Simulation summary

crystal & symmetry & measured & functional & volume per atom [A^3/atom] \\
\hline
CuRh$_{9}$Fe$_{2}$ & P4/mmm & - & DFT (r2SCAN) & 13.4 \\
As5Te7I & Cm & - & r²SCAN+rVV10 & 30.4 \\
InCo$_{8}$Sc$_{3}$ & P3m1 & - & DFT (r2SCAN) & 13.8 \\
Ce4AmO10 & I4/mmm & - & DFT (r2SCAN) & 13.3 \\
Pd$_{3}$Ir & I4/mmm & - & DFT (r2SCAN) & 14.6 \\
HgMgS$_{2}$ & Pna2$_{1}$ & - & DFT (r2SCAN) & 24.3 \\
Li$_{2}$IBr & P3m1 & - & r²SCAN+rVV10 & 28.2 \\
VTlCs$_{2}$Br$_{6}$ & Fm$\bar{3}$m & - & r²SCAN+U+rVV10 & 35.7 \\
Pt$_{6}$CoHf & P4/mmm & - & DFT (r2SCAN) & 15.3 \\
CrV$_{12}$Ge$_{3}$ & Pmmm & - & DFT (r2SCAN) & 13.2 \\
V$_{4}$LiOF$_{11}$ & P1 & - & r²SCAN+U & 11.9 \\
AlYLa$_{2}$C & P4/mmm & - & DFT (r2SCAN) & 26.9 \\
Ga$_{2}$NiMg$_{8}$ & C2/m & - & DFT (r2SCAN) & 19.3 \\
HgLaCsS$_{3}$ & Cmcm & - & r²SCAN+rVV10 & 30.2 \\
Au$_{14}$AgCu & Amm2 & - & DFT (r2SCAN) & 17.2 \\
NdBaLiS$_{3}$ & Pnma & - & r²SCAN+rVV10 & 24.8 \\
Ba2YCu3O6F & Pmmm & - & r²SCAN+U & 13.7 \\
Sc2FeCo2 & Immm & - & DFT (r2SCAN) & 15.5 \\
MgZrRhGa & F-43m & - & DFT (r2SCAN) & 17.0 \\
La2RhZn & P21/m & - & DFT (r2SCAN) & 25.9 \\
NiAg$_{3}$Br$_{2}$F$_{6}$ & C2/m & - & r²SCAN+U & 16.5 \\
VAg$_{3}$KSe$_{4}$ & P$\bar{4}$3m & - & r²SCAN+rVV10 & 28.2 \\
Cu$_{4}$BaAs$_{3}$ & P4/mmm & - & DFT (r2SCAN) & 18.9 \\
Tl$_{6}$SeBr$_{2}$Cl$_{2}$ & C2/m & - & r²SCAN+rVV10 & 32.1 \\
AlW$_{4}$V$_{5}$ & P4/mmm & - & DFT (r2SCAN) & 14.4 \\
Bi$_{3}$SbO$_{7}$ & C222$_{1}$ & Bi3SbO7 (P-1): volume = 14.88 Å³/atom (diffraction) & DFT (r2SCAN) & 14.8 \\
CrMn$_{2}$NaF$_{8}$ & Cmmm & - & r²SCAN+U & 12.8 \\
Pd$_{5}$NiSc$_{2}$ & Pbam & - & DFT (r2SCAN) & 15.2 \\
MnAu2Br6 & C2/c & - & r²SCAN+U+rVV10 & 28.1 \\
AmBiCaSrO$_{6}$ & P$\bar{1}$ & - & DFT (r2SCAN) & 15.1 \\
Sc3Mn7B2 & R-3m & - & DFT (r2SCAN) & 13.8 \\
Zn$_{2}$AcCa & Fm$\bar{3}$m & - & DFT (r2SCAN) & 27.4 \\